Simulation summary

* beryllium mercury zinc telluride BeHgZnTe₃ (#44): PBEsol calculated smallest direct gap 0.889 eV
* SnTeS₄ (#31), 2D sheet, 3L: PBEsol+D3(BJ) calculated smallest direct gap 1.073 eV
* mercury zinc sulfide HgZnS₂, thin (100)-oriented layer, roughly 10 angstroms thick, using the ordered phase's crystallographic axes: HSE06 calculated smallest direct gap 2.307 eV
* SrTeO4, (100) film, about 8 Å thick: PBEsol calculated smallest direct gap 1.441 eV
* La₂OSe₂ (#36), (110) surface, 12.0 Å thick layer: HSE06 calculated smallest direct gap 2.497 eV
* BeCd₃S₂Te₂ (#160), (112̄0) surface, 10.5 Å thick layer: HSE06 calculated smallest direct gap 2.143 eV
* Li₄SeO₅ (#15), (001) surface, 15.5 Å thick layer: LDA calculated smallest direct gap 2.945 eV
* barium yttrium oxide Ba₂Y₂O₅ (#12), (010) surface, 4.3 Å thick layer: HSE06 calculated smallest direct gap 3.688 eV
* cesium lithium iridium bromide Cs₂LiIrBr₆ (#164), (112̄0) surface, 7.4 Å thick layer: HSE06 calculated smallest direct gap 3.347 eV
* InAl₂AsSb₂ (#44): TASK calculated smallest direct gap 1.823 eV
* francium yttrium oxide FrYO₂ (#194): HISS calculated smallest direct gap 4.977 eV
* rubidium cadmium fluoride Rb₂CdF₄ (#139), (001) surface, 13.8 Å thick layer: HSE06 calculated smallest direct gap 6.674 eV
* strontium titanium platinum oxide Sr₂TiPtO₆ (#87), (100) surface, 11.0 Å thick layer: HSE06 calculated smallest direct gap 2.169 eV
* indium gallium aluminum phosphide InGa₂Al₃P₆ (#5), (100) surface, 11.7 Å thick layer: N12-SX calculated smallest direct gap 1.999 eV
* monoclinic Y₂O₃, (001) surface, 5.6 Å thick layer: HISS calculated smallest direct gap 2.949 eV; vs measured: bulk Y2O3 (cubic bixbyite, Ia-3): optical gap = 5.71 eV (powder, diffuse reflectance)
* aluminum nitride AlN (#136), (110) surface, 9.4 Å thick layer: HSE06 calculated smallest direct gap 3.602 eV; vs measured: AlN (F-43m): smallest direct gap = 5.93 eV (film, spectroscopic ellipsometry)
* GaAlNSb (#9), (010) surface, 3.7 Å thick layer: HSE06 calculated smallest direct gap 2.291 eV
* Tl5BiTe4, (110) film, about 9 Å thick (on the ordered crystal's own axes), with In for the outermost Tl: HSE12s calculated smallest direct gap 1.099 eV
* Cu2SnCl6 (R-3), sheet, 1 layer: HSEsol calculated smallest direct gap 2.413 eV
* SrAg2Te2 (I4/mmm): HISS calculated smallest direct gap 1.548 eV, m_h* (harmonic average over directions) 0.416 m₀
* hafnium sulfide HfS (#109), (110) surface, 13.1 Å thick layer: r2SCAN+D3(BJ) (remark: doubtful: the gap is so narrow that the bands may be crossed or inverted) calculated smallest direct gap 0.276 eV
* CdGeO₃ perovskite (#62): HSEsol+SOC calculated smallest direct gap 2.912 eV
* 2H-YCuO2 (P63/mmc), (11-20) surface, 3.5 Å film: HISS calculated smallest direct gap 4.367 eV
* TiSiO₄ (#14), (010) surface, 8.8 Å thick layer: HSE06 calculated smallest direct gap 3.992 eV